Simulation summary

Crystal, Space group, System, Method, Remark, Result, measured
K2GeSe3, #2, -, perturbation theory (r2SCAN), -, ε_∞ (AMSET input) 4.2, -
NdSBr, P21/c, -, r2SCAN+rVV10, 4f moments left out, net magnetization 0.00 Bohr magnetons per atom, -
C6H2F4, #14, -, vdW-DF2, -, V/N 11.4 Å^3/atom, "volume 11.81 Å³/atom (173 K, diffraction)"
Zn4Ir2La, #139, -, DFT-r2SCAN, -, density 11.43 g/cm³; E_hull (compound itself excluded from the hull) 139 meV per atom; cohesive energy E_c 3.79 eV atom⁻¹; total density of states (TDOS) at E_F 0.57 per eV per atom, -
RbZn4P3, R-3m, -, DFT-HSE06, -, V/N 21.0 Å^3/atom, "RbZn4P3 (P4/mmm): volume 20.74 Å³/atom (200 K, diffraction)"
ZnLa6Si2, #40, (031) face, DFT-r2SCAN, -, surface energy σ 0.85 J/m², -
TmNdTe3, #62, -, r2SCAN+rVV10, -, V/N 31.5 Å^3/atom, -
CuBa2S3, #63, -, DFT-r2SCAN, the magnetic order is undecided, net magnetization 0.00 Bohr magnetons per atom, -
HfZrC2, P4/mmm, -, "the Boltzmann equation for a metal (on r2SCAN's electron-phonon coupling, with PBEsol's spin-orbit correction)", -, "conduction-electron mean free path at 300 K calculated with r2SCAN plus any correction for spin-orbit interaction 23.6 nm; phonon-limited electrical resistivity at 300 K 16.90 micro-ohm cm; r2SCAN resistivity of a square wire of width 8 nm at 300 K, including any spin-orbit correction 44.0 micro-ohm cm; electron Drude lifetime τ_D at T = 300 K from r2SCAN, with spin–orbit correction if any 28.8 fs; resistivity anisotropy ρ_max/ρ_min (r2SCAN, with any spin-orbit correction) 1.05; electrical resistivity due to phonon scattering at 300 K in the direction of highest conductivity (r²SCAN plus any spin-orbit coupling correction) 16.32 micro-ohm cm", -
VNb2C2, #12, (010) face, DFT-r2SCAN, -, surface energy σ 2.13 J/m², -
Zn3Te2Se, #9, -, DFT-r2SCAN, -, shear modulus of elasticity 27 GPa; E 69 GPa, -
Cs2TeOF4, Cmcm, -, DFT-HSE06, -, theoretical band gap 6.70 eV, -
Li2PdAl, F-43m, -, DFT-r2SCAN, -, ΔE_f -0.51 eV atom⁻¹, -
hexagonal PbPt, -, (20-21) face, DFT-r2SCAN, -, surface energy σ 0.85 J/m², -
GaCaGe, #156, -, rev-vdW-DF2, -, ΔE_f -0.55 eV atom⁻¹, -
Cd4BeTe5, I-4, -, B3LYP, without LO-TO splitting, maximum zone-center phonon frequency (no LO-TO splitting) 372 cm⁻¹, -
Bi2La3Se, #71, -, DFT-r2SCAN, -, charge-current spin polarization P_j (majority spin positive) 0.00 %; minimum plasma frequency over all directions 2.88 eV; largest principal value of the plasma frequency tensor 3.30 eV; ρ × λ 30.5 10⁻¹⁶ Ω m²; (ρλ)_min (best transport axis) 27.5 10⁻¹⁶ Ω m²; highest ρλ among the transport axes 35.1 10⁻¹⁶ Ω m², -
ZnBeTe2, I-42d, temperature: 300, DFT-HSE06, -, phonon thermal conductivity along c at 300 K from Boltzmann transport calculations with the HSE06 hybrid functional 15.43 W/m·K, -
CaGeO3 perovskite, Pnma, -, DFT-HSE06, -, theoretical minimum direct band gap 3.93 eV; theoretical SOC-corrected band gap 3.85 eV, -
HgBaO2, #166, -, DFT-r2SCAN, -, shear modulus of elasticity 11 GPa; E 30 GPa, -
Pb2Pd3Sb, #194, (21-30) face, r2SCAN+rVV10, -, vacuum work function 4.45 eV, -
AlGaAg2S4, #82, -, the Bethe-Salpeter equation for an X-ray absorption spectrum (on r2SCAN's bands), -, BSE absorption cross-section at the first S K-edge peak 0.24 Mb, -
HgCu3I3, #12, -, DFT-r2SCAN, -, r2SCAN electronic dielectric constant 5.11, -
ZnCu2SiTe4, #121, -, r2SCAN+rVV10, -, "phononic thermal conductivity κ_ph parallel to the crystallographic a axis at 300 K from the BTE at the r2SCAN level 10.02 W/m·K; component of the lattice thermal conductivity tensor along b at 300 K (DFT-r2SCAN, BTE) 10.02 W/m·K; c-axis phonon thermal conductivity κ_ph at T = 300 K (Boltzmann transport equation, r²SCAN meta-GGA) 8.03 W/m·K; Λ_50 at 300 K (phonon BTE, r2SCAN) 150.0 nm; average lattice thermal conductivity κ_L at 300 K without isotope scattering (Boltzmann transport equation, r2SCAN) 9.60 W/m·K; τ_4ph⁻¹/τ_tot⁻¹ for heat-carrying modes (r2SCAN-BTE, T = 300 K) 16.6 %", -
ZnCu2SiTeS3, #8, -, DFT-r2SCAN, -, V/N 19.8 Å^3/atom, -
W3P, #121, -, DFT-PBEsol, -, ΔE_f -0.19 eV atom⁻¹, -
Ni3(AsO4)2, Cmce, -, DFT-HSE06, -, "phonon mean free path at 50% cumulative lattice thermal conductivity at 300 K (BTE, HSE06) 68.5 nm; four-phonon scattering fraction for heat-carrying phonons at 300 K (BTE, HSE06) 2.8 %; HSE06 isotope effect P = κ_pure/κ_nat − 1 on the lattice thermal conductivity at 300 K 0.87 %", -
PtTe, #166, -, "Ziman's formula (on r2SCAN's electron-phonon coupling, with PBEsol's spin-orbit correction)", -, "relative increase in electron-phonon resistivity with temperature at 300 K in r²SCAN (spin-orbit correction included, if any) 0.347 % per K", -
WLu6O12, #148, -, DFT-r2SCAN, -, theoretical band gap 3.06 eV, -
Sc5Sb4S, I4/m, spin-orbit: if heavy, "the Boltzmann equation for a metal (on r2SCAN's electron-phonon coupling, with PBEsol's spin-orbit correction)", -, "phonon-limited electrical resistivity at 300 K 34.69 micro-ohm cm; electrical resistivity due to phonon scattering at 300 K in the direction of highest conductivity (r²SCAN plus any spin-orbit coupling correction) 31.45 micro-ohm cm; resistivity anisotropy ρ_max/ρ_min (r2SCAN, with any spin-orbit correction) 1.39; conduction-electron mean free path at 300 K calculated with r2SCAN plus any correction for spin-orbit interaction 9.2 nm; electron Drude lifetime τ_D at T = 300 K from r2SCAN, with spin–orbit correction if any 14.8 fs; r2SCAN resistivity of a square wire of width 8 nm at 300 K, including any spin-orbit correction 63.3 micro-ohm cm", -
NiNb4Ge, #97, -, DFT-r2SCAN, -, density 8.54 g/cm³; E_hull (compound itself excluded from the hull) -3 meV per atom; cohesive energy E_c 6.05 eV atom⁻¹; total density of states (TDOS) at E_F 0.81 per eV per atom, -
SrI4, P-1, -, DFT-r2SCAN, -, ΔE_f -1.17 eV atom⁻¹, -